Computed values

| compound | space group | system | functional | mean atomic volume [Å³/atom] | measured |
|---|---|---|---|---|---|
| Ga3AlP2As2 | P3m1, no. 156 | - | PET-OMat-S (machine-learned potential) | 22 | - |
| HfZr3O8 | P-4m2 | +1.5% biaxial strain in the (100) plane | AM05 | 11 | - |
| ordered In0.4Ga0.6Sb | R3m, no. 160 | - | DFT (LDA) | 30 | - |
| SrZrO3 | Pnma | - | rigid-ion Morse (force field) | 14 | volume = 13.79 Å³/atom (diffraction) |
| Pt2Sn3 | P63/mmc | - | SevenNet-0 (machine-learned potential) | 22 | volume = 21.08 Å³/atom (diffraction) |
| ReRu9 | P-6m2 | +0.5% biaxial strain in the (0001) plane | MACE-MPA-0 (machine-learned potential) | 14 | - |
| TaVO5 | Cmmm, no. 65 | - | PET-MAD-S 1.6 (machine-learned potential) | 17 | TaVO5 (Pnma): volume = 16.19 Å³/atom (diffraction) |
| chalcopyrite-type zinc tin antimonide | - | - | MACE-MPA-0 (machine-learned potential) | 32 | - |
| magnesium aluminium oxide spinel | Fd-3m, no. 227 | -1.5% biaxial strain parallel to (001) | PBEsol+D3 | 9 | unstrained MgAl2O4 (Fd-3m): volume = 9.45 Å³/atom (diffraction) |
| rock-salt PbTe | Fm-3m | at 6 GPa | DFT (r2SCAN) | 31 | PbTe (Fm-3m) at ambient pressure: volume = 33.36 Å³/atom (120 K, diffraction) |
| InAlO3 | P6_3/mmc, no. 194 | +2% biaxial strain parallel to (10-10) | DFT (PBE) | 11 | - |
| ordered Sn0.4Si0.1Ge0.5 | Imm2, no. 44 | -1.5% biaxial strain parallel to (001) | DFT (LDA) | 25 | - |
| Ba4PbTi5O15 | P4/mmm, no. 123 | +0.75% biaxial strain parallel to (001) | PET-MAD-S 1.6 (machine-learned potential) | 13 | - |
| TiTa2NbC4 | R3m, no. 160 | +2% biaxial strain parallel to (0001) | DFT (PBEsol) | 11 | - |
| R-phase bismuth iron oxide | - | +1% uniaxial strain parallel to [0001] | DFT (PBEsol) | 12 | unstrained BiFeO3 (R3c): volume = 12.40 Å³/atom (10 K, diffraction) |
| PdAuSn8 | C222 | -2.25% biaxial strain in the (001) plane | PET-MAD-S 1.6 (machine-learned potential) | 24 | - |